Within HSE06, Ca3La2N3 (#139) is found to have an atomic volume of 22.5 Å^3/atom.
cristobalite-like GeSe2 (#122) was studied in r2SCAN+rVV10, where its atomic volume equals 27.0 Å^3/atom.
Within r2SCAN+rVV10, Hg2P2Se6 (#15) is found to have an atomic volume of 25.5 Å^3/atom. In experiments on it, the volume is 25.06 Å³/atom (diffraction).
Ca2Au4CdSn (#38) was studied in r²SCAN, where its atomic volume equals 22.4 Å^3/atom.
TmMgSn (#139) was studied in r²SCAN, where its atomic volume equals 24.6 Å^3/atom.
K2FeO3 (#60) was studied in r2SCAN+U, where its atomic volume equals 15.4 Å^3/atom.
BaICl (#194) was studied in HSE06+D3, where its atomic volume equals 34.4 Å^3/atom.
Li2PtO2 (#71) was studied in HSE06, where its atomic volume equals 10.4 Å^3/atom.
Within GGA-PBE, Cr3P (#223) is found to have an atomic volume of 11.1 Å^3/atom.
CrV7O8 (#12) was studied in r2SCAN+U, where its atomic volume equals 10.1 Å^3/atom.
Within r²SCAN, PbTiF6 (#166) is found to have an atomic volume of 13.2 Å^3/atom.
Within r2SCAN+D4, Th2AlH4 (#140) is found to have an atomic volume of 13.4 Å^3/atom.
Zr2CCl2 (#166) was studied in r2SCAN+rVV10, where its atomic volume equals 18.3 Å^3/atom.
Cs2O (#62) was studied in r2SCAN+rVV10, where its atomic volume equals 32.3 Å^3/atom. Measurements on Cs2O (R-3m) find a volume of 33.10 Å³/atom (diffraction).
Within r2SCAN+U, Cr2V3O6 (C2) is found to have an atomic volume of 10.2 Å^3/atom.
Within r2SCAN+rVV10, BaFeO2(OH) (#46) is found to have an atomic volume of 11.5 Å^3/atom.
NaBiF4 (#59) was studied in HSE06, where its atomic volume equals 15.3 Å^3/atom.
Within r2SCAN+rVV10, BaHgSi (#194) is found to have an atomic volume of 28.8 Å^3/atom.
Pd2CuCd (#225) was studied in r²SCAN, where its atomic volume equals 15.1 Å^3/atom.
Si6C8N3F15 (#143) was studied in r2SCAN+rVV10, where its atomic volume equals 12.4 Å^3/atom.
Cm3NiPd2 (#63) was studied in r²SCAN, where its atomic volume equals 22.2 Å^3/atom.
ScMoF6 (#148) was studied in r2SCAN+U, where its atomic volume equals 14.9 Å^3/atom.
Within r²SCAN, GdNiSi2 (#63) is found to have an atomic volume of 16.4 Å^3/atom.
Within r2SCAN+rVV10, orthorhombic Bi2Se3 (#62) is found to have an atomic volume of 29.4 Å^3/atom. In experiments on it, the volume is 28.11 Å³/atom (diffraction).